Compound & Space group & Case & Functional & Result & measured \\
\hline
orthorhombic InAl₃N₃P & Amm2, #38 & same cell size and shape as GaAl₃N₃P & PBEsol & mean distance to the nearest neighbour 1.983 Å; mean distance from the In site to its 4 nearest neighbours 2.201 Å & - \\
trigonal Mg₃Cd₃Se₅Te & P3m1, #156 & [0001] axis strained uniaxially by -2.4% & DD-RSH-CAM & calculated smallest direct gap 2.002 eV & - \\
In2Al2As3Sb & Amm2 & - & r²SCAN0 & calculated smallest direct gap 1.404 eV & - \\
rhombohedral BaTiO3 & R3m & +1% biaxial strain in the (10-10) plane & r2SCAN & volume 13.2 Å³ per atom & unstrained BaTiO3 (R3m): volume 12.85 Å³/atom (diffraction) \\
hexagonal Zr₃Ti₃Zn₂Si & P6̄2m, #189 & - & PBEsol & elastic constant C33 140.6 GPa; elastic constant C44 57.02 GPa; Poisson's ratio (Hill average) 0.346; longitudinal speed of sound in a polycrystal 5.431 km/s; transverse speed of sound in a polycrystal 2.633 km/s; elastic Debye temperature 338.6 K & - \\
tetragonal CaTl₂GeSe₄ & I4̄2m, #121 & - & r²SCAN+rVV10 & hole mass (harmonic mean over directions) 0.456 m_e & - \\
tetragonal Be₂GeSiP₄ & I4̄, #82 & - & HSE06 & mean electron effective mass 0.33 electron masses & - \\
monoclinic Hg₃TeS₂ & C2, #5 & same cell size and shape as Cd₃TeS₂ & PET-OMat-S (machine-learned potential) & lowest optical phonon at the zone centre (negative if imaginary) 25.12 cm⁻¹ & - \\